DFT results

At the r²SCAN level, SnMg₂S₄ in I4̄2m, no. 121 shows a G_VRH of 14.18 GPa, a VRH Young's modulus of 36.97 GPa, a stiffness matrix element C11 of 41.22 GPa, a stiffness matrix element C12 of 21.16 GPa and a stiffness matrix element C13 of 29.39 GPa.
At the r²SCAN level, Cu₄MgCaSr₂Sb₄ in C2/m, no. 12 (+1% biaxial strain parallel to (001)) shows a longest center-to-vertex distance in the Mg coordination polyhedron of 3.233 Å and a strain perpendicular to the (001) plane of -0.589 %.
At the TM level, HfSiO₄ in Cmmm, no. 65 shows a theoretical E_gap of 1.91 eV. In experiments on HfSiO4 (amorphous), the band gap is 6.0 eV.
At the MACE-MPA-0 (machine-learned potential) level, ordered Mg₀.₅Zn₀.₅S₀.₈₇₅Se₀.₁₂₅ in P3m1, no. 156 (+1.5% biaxial strain parallel to (101̄0)) shows a volume per atom of 22.6 Å³ per atom.
According to GGA-PBEsol, V₂ZrS₄ in Cm, no. 8 (in the ZrV₂Se₄ lattice) has a magnetic moment per atom of 0.04 μB/atom.
At the HSE level, IrRe3 in Pm-3m (remark: doubtful) shows a density of states N(E) averaged over approximately EF ± 0.2 eV of 0.502 states/eV per atom and an avg. Fermi velocity vF of 7.747 10⁵ m/s.
At the GGA-PBEsol level, Cu₂CoLa₆Ba₃ in P3̄1c, no. 163 shows a volume per atom of 36.0 Å³ per atom.
According to LDA, Heusler InNi₂U (+1.2% biaxial strain parallel to (001)) has a volume per atom of 16.0 Å³ per atom.
At the r2SCAN+D3(BJ) level, Te₂PtS₆ in C2/m, no. 12 shows a volume per atom of 23.7 Å³ per atom.
According to r²SCAN, SnSi₄O₉ in C2, no. 5 (external pressure of 1.5 GPa) has a theoretical E_gap of 3.71 eV.
According to DD-PBE0, Pb3Sb2O8 in C2/m has a theoretical E_gap of 3.16 eV.
At the HSEsol level, a 2D sheet of ordered AuBr₀.₅I₀.₅ (remark: doubtful) shows an ionization potential of 6.78 eV.
According to RS-DDH, InSeCl₇ in P1, no. 1 has a theoretical E_gap of 5.02 eV.
According to MACE-MPA-0 (machine-learned potential), Ir₃Si₂ in P3̄m1, no. 164 has a bulk modulus B0 of 258 GPa.
At the mBEEF level, MoCo₆Nb in P4/mmm, no. 123 shows a density of states N(E) averaged over approximately EF ± 0.2 eV of 0.749 states/eV per atom, a spin polarization near the Fermi level of -44.57 % and a largest on-site spin moment of 1.677 μB.
At the HSE level, ordered Cd₀.₃₇₅Mg₀.₆₂₅Te in R3m, no. 160 shows a theoretical minimum direct band gap of 2.155 eV.
At the HSE level, Cd₃SbBr₃ in Pm3̄m, no. 221 shows a heat of formation of -0.60 eV/atom.
At the r²SCAN level, VW₄B₆ in Cmmm, no. 65 (in the Ta₄VB₆ lattice) shows a theoretical E_gap of 0.00 eV.
At the SevenNet-0 (machine-learned potential) level, β-MoSi₂ in P6₂22, no. 180 (uniaxial [0001] strain of -3%) shows an E_strained − E_unstrained of 3.221 meV/atom and a uniaxial normal stress (compression negative) of -2.708 GPa.
According to HISS, β2-UNa₂F₆ has a largest on-site spin moment of 1.700 μB.
At the MACE-MPA-0 (machine-learned potential) level, ordered Mg₀.₅Cd₀.₅CO₃ in R3̄, no. 148 (in the MgFeC₂O₆ lattice) shows a bulk modulus B0 of 147 GPa.
At the r²SCAN level, RuHfGe in Pnma, no. 62 shows a volume per atom of 16.4 Å³ per atom.
According to r2SCAN+rVV10, ReLi₂I₆ in P3̄1m, no. 162 (remark: not the ground state) has a magnetic moment per atom of 0.33 μB/atom.
According to HSE, LiSc2OsO6 in P21/c (+1.5% biaxial strain in the (001) plane) has a theoretical E_gap of 1.95 eV.
According to LDA, Br in I4/mmm, no. 139 has a volume per atom of 26.3 Å³ per atom. As measured, Br (Cmce) has a volume of 32.99 Å³/atom (170 K, diffraction).
At the GGA-PBEsol level, CrZr₄N₅ in R3̄m, no. 166 (ε = +3.6% along [0001], all other strain components zero) (remark: doubtful) shows a magnetic moment per atom of 0.21 μB/atom.
At the r²SCAN level, CuAg₂SiO₄ in I4̄, no. 82 shows a reflectance (589 nm) of 9.215 %, a refractive index at a wavelength of 589 nm of 1.702, an optical constant k at λ = 589 nm of 0.445, a refractive index at a wavelength of 193 nm of 2.045 and an optical constant k at λ = 193 nm of 0.563.
At the r²SCAN level, rhombohedral CuLaO₃ (-0.5% biaxial strain parallel to (0001)) shows a volume per atom of 11.4 Å³ per atom. In the lab, unstrained CuLaO3 (R-3c) shows a volume of 11.54 Å³/atom (diffraction).
According to DSH, C₄H₅N₃O₅ in P1̄, no. 2 (-1.2% biaxial strain parallel to (001)) has a theoretical minimum direct band gap of 5.392 eV.
At the LDA level, ordered Cs₂SrCl₂I₀.₅Br₁.₅ in Amm2, no. 38 shows a theoretical minimum direct band gap of 3.849 eV.
According to optB88-vdW, CuSi in Immm, no. 71 has a density of states N(E) averaged over approximately EF ± 0.2 eV of 0.259 states/eV per atom and an avg. Fermi velocity vF of 8.452 10⁵ m/s.
According to SOGGA11, delta-TaN has a stiffness matrix element C44 of 80.04 GPa, an isotropic Poisson ratio (VRH) of 0.320, a longitudinal sound velocity vl (polycrystalline) of 5.957 km/s, a S-wave velocity of the polycrystalline material of 3.062 km/s and a Debye temperature derived from elastic moduli of 464.1 K.